Compound	Space group	Case	Theory	Result	experiment
Au2Nb	P6/mmm	-	r²SCAN	lattice parameter a 4.662 Å; lattice constant c 2.743 Å	a = 4.61, c = 2.72 Å (diffraction)
SrCsCO3F	Amm2	-	r²SCAN	lattice parameter a 4.947 Å; cell length b 5.370 Å; lattice constant c 9.302 Å	-
β-CuPd	-	-	r²SCAN	lattice parameter a 2.980 Å; crystallographic density D_x 10.66 g/cm^3; average nearest-neighbour interatomic distance 2.581 Å; mean Pd–neighbor distance (8 nearest neighbors) 2.581 Å	a = 2.99 Å (CsCl type)
ordered V2In0.5Al0.5C	P-6m2	-	r²SCAN	lattice parameter a 2.949 Å; lattice constant c 13.32 Å; crystallographic density D_x 6.117 g/cm^3; average nearest-neighbour interatomic distance 2.217 Å; smallest interatomic separation 2.012 Å	-
Al4Ca5	C2/m	-	r²SCAN	lattice parameter a 11.05 Å; cell length b 4.845 Å; lattice constant c 10.83 Å	-
CeGaO3	Pnma	-	GGA-PBEsol	lattice parameter a 5.496 Å; cell length b 7.772 Å; lattice constant c 5.419 Å; crystallographic density D_x 7.398 g/cm^3; average nearest-neighbour interatomic distance 2.055 Å; smallest interatomic separation 1.973 Å	CeGaO3 (perovskite): density 7.333 g/cm³ (from unit-cell volume)
hexagonal VSi2	-	-	r²SCAN	lattice parameter a 4.534 Å; lattice constant c 6.322 Å; crystallographic density D_x 4.741 g/cm^3; average nearest-neighbour interatomic distance 2.472 Å; mean Si–neighbor distance (10 nearest neighbors) 2.561 Å	a = 4.56, c = 6.36 Å (C40), density 4.7 g/cm³ (hexagonal)
L12 Ni3Sn	Pm-3m	Lu substituting for Sn, 1 in 8	r²SCAN	lattice parameter a 3.697 Å; average bond length at the dopant site (12 nearest neighbors) 2.651 Å; lattice volume change on a per-atom basis 0.731 %	-
Mn2InBiO6	R3	Mg_Mn center (site 1 of 2), site fraction 1/8	r²SCAN	lattice parameter a 5.402 Å; lattice constant c 13.82 Å; average bond length at the dopant site (6 nearest neighbors) 2.096 Å; lattice volume change on a per-atom basis -0.886 %	-
NaGaGeO4	I-4	N substituting for O, 1 in 20	HSE	lattice parameter a 5.098 Å; lattice constant c 7.888 Å; average bond length at the dopant site (2 nearest neighbors) 1.866 Å; lattice volume change on a per-atom basis 0.804 %	-
CuAg2SiS4	I-4	-	r²SCAN	lattice parameter a 5.586 Å; lattice constant c 10.32 Å	-
Ga2Te5	I4/m	Zn_Ga center, 12.5% Zn-doped	r²SCAN	lattice parameter a 8.058 Å; lattice constant c 6.950 Å; average bond length at the dopant site (4 nearest neighbors) 2.667 Å; lattice volume change on a per-atom basis -1.805 %	-
In3Sn3Se8	R-3m	Cl substituting for Se (next to 1 In and 3 Sn), 1 in 16	r²SCAN	lattice parameter a 8.064 Å; lattice constant c 21.49 Å; average bond length at the dopant site (4 nearest neighbors) 3.091 Å; lattice volume change on a per-atom basis -0.182 %	-
double perovskite TiLa2MgO6	-	Pb_La center, site fraction 1/8	GGA-PBEsol	lattice parameter a 5.520 Å; cell length b 5.575 Å; lattice constant c 9.575 Å; average bond length at the dopant site (8 nearest neighbors) 2.603 Å; lattice volume change on a per-atom basis 0.050 %	-
LaAg2Sn2	P4/nmm	In substituting for Sn (4-fold site), 12.5% In	r²SCAN	lattice parameter a 4.602 Å; lattice constant c 11.63 Å; average bond length at the dopant site (4 nearest neighbors) 2.796 Å; lattice volume change on a per-atom basis -0.323 %	-
2H-SnS2	P-3m1	-	r²SCAN+D3(BJ)	lattice parameter a 3.658 Å; lattice constant c 5.940 Å	a = 3.638, c = 5.88 Å (hexagonal)
A15 AuV3	-	In_Au center, site fraction 1/8	r²SCAN	lattice parameter a 4.851 Å; average bond length at the dopant site (12 nearest neighbors) 2.734 Å; lattice volume change on a per-atom basis 0.670 %	-
Ga4CaO7	C2/c	Pb_Ga center (site 2 of 2), site fraction 1/8	r²SCAN	lattice parameter a 12.98 Å; cell length b 9.373 Å; lattice constant c 5.724 Å; average bond length at the dopant site (4 nearest neighbors) 2.195 Å; lattice volume change on a per-atom basis 3.856 %	-
Hg2CdSe3	Cc	Sb_Cd center, 16.7% Sb-doped	r²SCAN	lattice parameter a 7.593 Å; cell length b 13.05 Å; lattice constant c 7.623 Å; average bond length at the dopant site (4 nearest neighbors) 2.778 Å; lattice volume change on a per-atom basis 1.346 %	-
Ag3BrI2	Imm2	-	r²SCAN	lattice parameter a 4.596 Å; cell length b 13.77 Å; lattice constant c 6.406 Å; crystallographic density D_x 5.386 g/cm^3; average nearest-neighbour interatomic distance 2.764 Å; smallest interatomic separation 2.730 Å	-
Al2Fe3Si3	P-1	Sn_Si center (11-fold site), 4.17% Sn-doped	HSE	lattice parameter a 4.554 Å; cell length b 6.267 Å; lattice constant c 7.398 Å; average bond length at the dopant site (11 nearest neighbors) 2.604 Å; lattice volume change on a per-atom basis 1.450 %	-
ScSbSe2Te	P1	Sn_Sb center (next to 6 Se), site fraction 1/6	rVV10	lattice parameter a 4.048 Å; cell length b 7.151 Å; lattice constant c 10.09 Å; average bond length at the dopant site (6 nearest neighbors) 2.935 Å; lattice volume change on a per-atom basis -0.374 %	-
B4 MgSe	-	-	r²SCAN	lattice parameter a 4.223 Å; lattice constant c 6.812 Å	a = 4.145, c = 6.723 Å (hexagonal)
ScYO3	Imma	Ba_Y center, 12.5% Ba-doped	r²SCAN	lattice parameter a 5.642 Å; cell length b 8.124 Å; lattice constant c 5.557 Å; average bond length at the dopant site (5 nearest neighbors) 2.617 Å; lattice volume change on a per-atom basis 1.818 %	-
Cd2SnSiAs4	I-42m	-	r²SCAN	lattice parameter a 5.830 Å; lattice constant c 12.28 Å	-
ordered Sn0.25Si0.25Ge0.5	C222	-	r²SCAN	lattice parameter a 5.845 Å; cell length b 17.38 Å; lattice constant c 5.828 Å	-
AuCu7Sn8	P2/m	Bi substituting for Sn (site 3 of 3), 1 in 16	r²SCAN	lattice parameter a 5.098 Å; cell length b 8.354 Å; lattice constant c 7.268 Å; average bond length at the dopant site (6 nearest neighbors) 2.808 Å; lattice volume change on a per-atom basis 1.005 %	-
ZrLi2K2Te4	C222	substitutional vanadium impurity at the Zr site, site fraction 1/4	r²SCAN	lattice parameter a 6.555 Å; cell length b 14.45 Å; lattice constant c 6.541 Å; average bond length at the dopant site (4 nearest neighbors) 2.575 Å; lattice volume change on a per-atom basis -1.405 %	-
TaTiC2	R-3m	-	GGA-PBEsol	lattice parameter a 3.098 Å; lattice constant c 60.38 Å	-
B11 TiAg	P4/nmm	-	r²SCAN	lattice parameter a 2.900 Å; lattice constant c 8.150 Å	a = 4.11 Å (tP4)
NbIr2Rh	P4/mmm	Zr substituting for Nb, 1 in 8	r²SCAN	lattice parameter a 3.901 Å; lattice constant c 3.884 Å; average bond length at the dopant site (12 nearest neighbors) 2.788 Å; lattice volume change on a per-atom basis 0.543 %	-
PtNbSi	Pnma	Co_Pt center, site fraction 1/8	r²SCAN	lattice parameter a 6.442 Å; cell length b 3.790 Å; lattice constant c 7.341 Å; average bond length at the dopant site (4 nearest neighbors) 2.342 Å; lattice volume change on a per-atom basis -1.666 %	-